Computed values

HSE run on ordered Cd0.5Zn0.5SiAs2 (I-4), -1% biaxial strain in the (100) plane finished: lattice constant c = 10.87 Å, density = 4.905 g/cm³, mean distance to the nearest neighbour = 2.403 Å, shortest distance from Zn to its first shell of neighbours = 2.488 Å, longest distance from Zn to its first shell of neighbours = 2.492 Å, strain normal to the (100) plane = 0.930 %
PET-OMAD-S (machine-learned potential) run on K4CdAs2 (R-3m) finished: volume = 37.4 Å³/atom [measured: volume = 38.42 Å³/atom (diffraction)]
PET-OMAD-S (machine-learned potential) run on TaWVC3 (R3) (remark: without LO-TO splitting) finished: highest zone-center phonon = 642 cm-1
r2SCAN+D3(BJ)-ATM run on Li2InGaSe4 (I-4) finished: volume = 24.4 Å³/atom
PET-OMat-S (machine-learned potential) run on Au2InSnSb2 (R3m) finished: volume = 26.3 Å³/atom
GGA-PBEsol run on YZr2Rh (P4mm) finished: density of states within about 0.2 eV of the Fermi level = 1.270 states/eV per atom, mean Fermi velocity = 2.533 10⁵ m/s, shear modulus (Hill average) = 34.27 GPa, Young's modulus (Hill average) = 91.54 GPa, elastic constant C11 = 148.2 GPa, elastic constant C12 = 77.41 GPa
HISS run on ordered Hg0.6Zn0.4S0.8Te0.2 (R3m) finished: electron effective mass = 0.12 m_e
GGA-PBEsol run on ordered Mg0.25Cd0.75PtIn (P-43m) finished: density of states within about 0.4 eV of the Fermi level = 0.418 states/eV per atom, shear modulus (Hill average) = 19.34 GPa, Young's modulus (Hill average) = 54.50 GPa, highest zone-centre vibration of the computed cell = 236.6 cm⁻¹, energy of mixing from MgPtIn and CdPtIn in the F-43m structure = -2.199 meV/atom, Poisson's ratio (Hill average) = 0.409
GGA-PBEsol run on Ni5Al (Cmmm), -3% uniaxial strain along [001] (remark: without LO-TO splitting) finished: highest zone-center phonon = 352 cm-1
r²SCAN run on Ba2SrSO6 (Fm-3m) (remark: doubtful) finished: hole mass (harmonic mean over directions) = 2.200 m_e
GGA-PBEsol run on Ca4MgAg (P4/mmm) finished: lowest optical phonon at the zone centre (negative if imaginary) = 58.18 cm⁻¹, resistivity from phonons at 300 K (in the basal plane) = 13.71 μΩ cm, resistivity from phonons at 300 K (along c) = 15.31 μΩ cm, electron-phonon coupling constant λ = 0.226, electrons' mean free path at 300 K = 11.27 nm
BEEF-vdW run on ScNb2Si (P4/mmm) finished: lowest optical phonon at the zone centre (negative if imaginary) = 131.3 cm⁻¹
sX-LDA run on MgZr2C (P63/mmc) finished: density of states within about 0.2 eV of the Fermi level = 0.628 states/eV per atom
HSE run on ordered In0.75Al0.25P0.75Sb0.25 (R3m), +3.38% shear strain between [0001] and [11-20] finished: calculated band gap = 0.16 eV
PBEsol+DMFT run on MoTi2Al (Fm-3m) finished: largest lasting moment of a d shell in the paramagnet = 0.099 μB, largest instantaneous moment of a d shell = 1.665 μB, mass enhancement of the quasiparticles = 1.148
HSE run on Li3NbO4 (I4/mmm) finished: calculated band gap = 2.61 eV
HISS run on fluorite-type AuIn2, +1.6% uniaxial strain along [111], other dimensions held finished: density of states within about 0.2 eV of the Fermi level = 0.294 states/eV per atom, mean Fermi velocity = 14.12 10⁵ m/s, energy relative to the unstrained cell = 2.290 meV/atom, uniaxial stress, positive in tension = 1.435 GPa
GW (G0W0 from HSE06) run on AgCNTe (Pnnm) finished: calculated band gap = 3.53 eV
DFT-LDA run on CuSnBi (F-43m) finished: formation energy = 0.13 eV/atom
GGA-PBEsol run on RbZnGaBr6 (P312) finished: lowest optical phonon at the zone centre (negative if imaginary) = 46.49 cm⁻¹, mean electronic relative permittivity = 3.478, long-wavelength refractive index (mean over directions) = 1.865, birefringence (extraordinary less ordinary index) = -0.233
GGA-PBEsol run on Sb4O2S2TeSe (Cm) finished: electron effective mass = 0.24 m_e
r²SCAN run on Cs2AgBiCl6 double perovskite (Fm-3m), -2.4% biaxial strain in the (001) plane, other dimensions held finished: mean distance to the nearest neighbour = 2.856 Å, shortest distance from Cs to its first shell of neighbours = 3.732 Å, longest distance from Cs to its first shell of neighbours = 3.778 Å
r²SCAN run on FrKF2 (R-3m), -3.6% biaxial strain in the (0001) plane, other dimensions held finished: lowest optical phonon at the zone centre (negative if imaginary) = 74.53 cm⁻¹, mean electronic relative permittivity = 2.358, long-wavelength refractive index (mean over directions) = 1.536, birefringence (extraordinary less ordinary index) = -0.039
DFT-LDA run on C (Fd-3m), -1.5% biaxial strain in the (110) plane finished: energy relative to the unstrained cell = 10.36 meV/atom, mean in-plane stress, positive in tension = -20.62 GPa
GAM run on Cs2Se (Fm-3m), on the lattice of Cs2S finished: calculated smallest direct gap = 2.097 eV
SCAN+rVV10 run on Mg5InZn (P4/mmm) finished: volume = 21.6 Å³/atom
r²SCAN run on CsNaCdSe2 (I-4m2) finished: volume = 31.0 Å³/atom
r²SCAN run on Rb2CaCl2I2 (I4/mmm) finished: volume = 38.4 Å³/atom
GGA-PBEsol run on BaIrRhB2 (I-4m2) finished: density of states within about 0.2 eV of the Fermi level = 0.242 states/eV per atom, shear modulus (Hill average) = 60.70 GPa, Young's modulus (Hill average) = 152.2 GPa, elastic constant C11 = 262.0 GPa, elastic constant C12 = 100.1 GPa, elastic constant C13 = 37.77 GPa
PET-OMat-S (machine-learned potential) run on ErPtP (F-43m) finished: bulk modulus = 115 GPa
r²SCAN run on Mg3ZnO4 (Pm-3m) finished: formation energy = -2.67 eV/atom
DFT-LDA run on A-La2O3, -1.5% uniaxial strain along [1-100] finished: calculated smallest direct gap = 3.800 eV [measured: La2O3 (C-form, Ia-3): optical gap = 5.6 eV (film, onset of strong absorption, UV absorption edge)]